DFT results

formula	space group	case	method	remark	result	measured
Li<sub>2</sub>MnCoP<sub>2</sub>	P-4m2	zinc-for-cobalt substitution, 1 out of 8	r²SCAN	-	energy of substitution 1.05 eV	-
TiNbSi<sub>4</sub>	Amm2	(010)-oriented surface, d<sub>slab</sub> = 3.5 Å	GGA-PBEsol	-	workfunction 4.71 eV	-
Sn<sub>3</sub>SiGe<sub>5</sub>C<sub>9</sub>	P31m	bismuth-for-tin substitution, 1 out of 6	PW91	doubtful: the moment doesn't fit the electron count, so bands are partly filled on this k-mesh	cell spin magnetic moment 0.615 Bohr magnetons; largest on-site spin moment 0.134 Bohr magnetons	-
SrPbZrTiO<sub>6</sub>	Pmm2	-	GGA-PBEsol	-	volume per atom 13.3 Å³/atom	-
Y<sub>2</sub>GeI<sub>2</sub>	C2/m	-	PET-OMAD-S+D3(BJ) (machine-learned potential)	-	volume per atom 29.3 Å³/atom	-
W<sub>2</sub>MoN<sub>3</sub>	P-6m2	-	GGA-PBE	-	DOS within ~0.4 eV of E<sub>F</sub> 0.532 states/eV per atom	-
As<sub>2</sub>Sb<sub>2</sub>SeTe<sub>5</sub>	Pm	-	PBE+D3(BJ)	-	lattice parameter along the a axis 7.110 angstrom; cell parameter along the b axis 4.111 angstrom; unit-cell parameter c 9.934 angstrom; volumetric mass density 6.529 g cm⁻³; avg. NN distance r<sub>NN</sub> 2.846 angstrom; angle between the a and c axes of the conventional cell 103.4 degrees	-
Ta<sub>2</sub>O<sub>5</sub>	Cmmm	(010)-oriented surface, d<sub>slab</sub> = 6.6 Å	revPBE	-	computed min. direct gap 2.858 eV	bulk Ta2O5 (Amm2): band gap 4.0 eV (powder, diffuse reflectance)
TiMoN<sub>2</sub>	P-6m2	-	DFT-LDA	-	DOS within ~0.4 eV of E<sub>F</sub> 0.511 states/eV per atom	-
PbCa<sub>2</sub>F<sub>6</sub>	P-3m1	(10-10)-oriented surface, d<sub>slab</sub> = 13.7 Å	GGA-PBEsol	-	electron affinity (EA) 1.86 eV	-
PbSi<sub>2</sub>C<sub>2</sub>Sn	Cm	-	GGA-PBEsol	doubtful	DOS within ~0.4 eV of E<sub>F</sub> 0.188 states/eV per atom	-
Au	Fm-3m	(001) surface, 12.4 Å film	rSCAN	doubtful: it includes the strain energy of another functional's geometry	surface energy σ 1.03 J m-2	Au (Fm-3m): mean surface energy 1.39 J/m² (at melting point)
Hf<sub>4</sub>Te<sub>3</sub>SO<sub>20</sub>	Pm	-	GGA-PBE	-	formation energy per atom -1.99 eV atom⁻¹	-
Hf<sub>2</sub>CSn MAX phase	P6<sub>3</sub>/mmc	-	GGA-PBE	-	lattice parameter along the a axis 3.341 angstrom; unit-cell parameter c 14.49 angstrom	a = 3.32, c = 14.388 Å
In4TeSeS2	P3m1	neutral In vacancy (site 1 of 4), 32-atom cell	PBE+D3(BJ)	doubtful	cell spin magnetic moment 0.112 Bohr magnetons; largest on-site spin moment 0.028 Bohr magnetons	-
MnP-type NiSi	-	(001)-oriented surface, d<sub>slab</sub> = 8.4 Å	GGA-PBE	-	avg. NN distance r<sub>NN</sub> 2.283 angstrom; separation of the film's two opposite outermost atomic planes 7.127 angstrom; minimum distance between any two atoms 2.260 angstrom	-
Hf<sub>3</sub>ZrN<sub>4</sub>	I4/mmm	carbon-for-nitrogen substitution (next to 5 Hf and 1 Zr), C doping level: 25%	GGA-PBE	-	lattice parameter along the a axis 4.576 angstrom; unit-cell parameter c 9.176 angstrom; ⟨d⟩ from the doped site to its 6 NNs 2.277 angstrom; relative change in volume per atom 1.977 %	-
Mg2CdHg2S2Te3	Cm	-	r²SCAN	doubtful: it includes the strain energy of another functional's geometry	formation energy per atom -0.67 eV atom⁻¹	-
LiBC5	Amm2	(010) surface, 11.5 Å film	GGA-PBE	-	surface energy σ 3.15 J m-2	-
Li<sub>4</sub>MgZnSiGeO<sub>8</sub>	Pm	-	DFT-LDA	-	electron effective mass m* 0.45 mₑ	-
Zr<sub>3</sub>SnSi<sub>4</sub>S<sub>2</sub>O<sub>14</sub>	Pm	-	r²SCAN	-	mixing energy relative to Zr<sub>2</sub>Si<sub>2</sub>SO<sub>7</sub> and Sn<sub>2</sub>Si<sub>2</sub>SO<sub>7</sub> in the Cm structure -10.37 meV per atom	-
Nb3In	Pm-3n	neutral In-on-Nb antisite, 32-atom cell	GGA-PBEsol	-	average outward breathing displacement of the defect's nearest neighbours 0.051 angstrom; maximum host-atom displacement 0.156 angstrom	-
CuPt-type Ga<sub>2</sub>AsSb	-	(11-20)-oriented surface, d<sub>slab</sub> = 10.4 Å	GGA-PBEsol	-	avg. NN distance r<sub>NN</sub> 2.491 angstrom; separation of the film's two opposite outermost atomic planes 9.149 angstrom; minimum distance between any two atoms 2.423 angstrom	-
HfCoNiSi<sub>2</sub>	I-4m2	(100)-oriented surface, d<sub>slab</sub> = 3.7 Å	GGA-PBEsol	-	surface energy σ 2.38 J m-2	-